First-principles data

SnHfSe4 (P-1) by HSE06+D3(BJ) → volume per atom 24 Å3/atom
Pd3VSe4 (P-43m) by r²SCAN → volume per atom 25 Å3/atom
Hg3SSe2 (P3m1), 2 GPa by r2SCAN+D4 → volume per atom 27 Å3/atom
ZnAg2SiO4 (Pc), uniaxially strained by -0.5% along [001] by HSE12 → volume per atom 13 Å3/atom [lab value: unstrained ZnAg2SiO4 (Pc): volume = 12.98 Å³/atom (diffraction)]
GeSiO4 (Cmmm) by r²SCAN → volume per atom 9 Å3/atom
chalcopyrite NaPN2 (I-42d) by PET-OMat-S+D3(BJ) (machine-learned potential) → volume per atom 11 Å3/atom [lab value: volume = 10.78 Å³/atom (diffraction)]
ScYRb2S4 (P2/m) by HSE → volume per atom 26 Å3/atom
PbZnAg2Te4 (I-42m), 1 GPa by r²SCAN → volume per atom 32 Å3/atom
Ni2Sc2Si (Immm), -2.25% (001) biaxial strain by HSE → volume per atom 15 Å3/atom
B2GaAl2N5 (I-4m2) by GGA-PBEsol → volume per atom 9 Å3/atom
Al3Ba2Si (P-6m2) by optPBE-vdW → volume per atom 30 Å3/atom
Al3In4As2Sb5 (R3m), uniaxially strained by +3% along [0001] by GGA-PBEsol → volume per atom 31 Å3/atom
TaCsO3 (R-3) by MACE-MPA-0 (machine-learned potential) → volume per atom 19 Å3/atom
Ti2GeC (R3m) by HSE → volume per atom 13 Å3/atom
In2CuLiTe4 (I-42m) by HSE → volume per atom 32 Å3/atom
LuFCl2 (C2/c) by GGA-PBEsol → volume per atom 19 Å3/atom
V2AuCu (P4mm) by AM05 → volume per atom 14 Å3/atom
D1a Ni4W, uniaxially strained by +2.4% along [110] by HSE → volume per atom 11 Å3/atom [lab value: unstrained Ni4W (I4/m): volume = 11.67 Å³/atom (diffraction)]
TaBi2NaO6 (R3) by SevenNet-l3i5 (machine-learned potential) → volume per atom 15 Å3/atom
CuRh2Si (P4/mmm) by GGA-PBEsol → volume per atom 12 Å3/atom
PtPbF6 (R-3) by HSE12s (remark: doubtful: it relaxed to a cell whose proportions differ from the given one's by over 8%) → volume per atom 18 Å3/atom
MgZrPdZn (F-43m) by GGA-PBEsol → volume per atom 17 Å3/atom
Si3C (P3m1), 10 GPa by GGA-PBEsol → volume per atom 13 Å3/atom
AlSbO4 (I-4) by r²SCAN → volume per atom 19 Å3/atom
TaTiBa2O6 (Fm-3m) by DFT-LDA → volume per atom 13 Å3/atom
Ag5Mg (P-62m) by r2SCAN+D3(BJ) → volume per atom 17 Å3/atom
pseudocubic Si3P4 (P-43m), +0.75% biaxial strain in the (110) plane by vdW-DF → volume per atom 20 Å3/atom
ZnMgGeSe3S (P1) by GGA-PBEsol → volume per atom 24 Å3/atom
Ga2PtRhTi2 (P-6m2), +0.8% (0001) biaxial strain by r²SCAN → volume per atom 15 Å3/atom
2H-SnS2 (P-3m1) by DFT-LDA → volume per atom 22 Å3/atom
CsPN2 (Fd-3m) by LAK → volume per atom 14 Å3/atom
InAlBAs3 (P3m1) by HSE → volume per atom 22 Å3/atom